crystal	symmetry	case	experiment	functional	remark	highest Γ-point phonon frequency [cm^-1]
alpha-CO	-	pressurized to 1 GPa	CO (P213) at ambient pressure: highest zone-centre phonon 2139 cm⁻¹ (Raman scattering)	r2SCAN+D3(BJ)	without LO-TO splitting	2194
Ca₄Si₂Se₇S	Pm	ε_biax = +1.6% in the (100) plane	-	PBEsol	without LO-TO splitting	468
Ca₄AsBiO	I4mm	-	-	PET-OMat-S+D3(BJ) (machine-learned potential)	without LO-TO splitting	380
Y₂LaSi₆	P6/mmm	-	-	PBEsol	without LO-TO splitting	451
SrHgIn2Ge	I4mm	-2.4% biaxial strain in the (110) plane	-	PBEsol	without LO-TO splitting	201
Co₃NiRu₄	Im3̄m	-	-	HSEsol	doubtful; without LO-TO splitting	288
Ir₃In	Pm3̄m	at the lattice parameters of Pt₃In	-	optB86b-vdW	without LO-TO splitting	180
Rb₂K₂BeAsP	R3m	[112̄0] axis strained uniaxially by -1%	-	PBEsol	without LO-TO splitting	823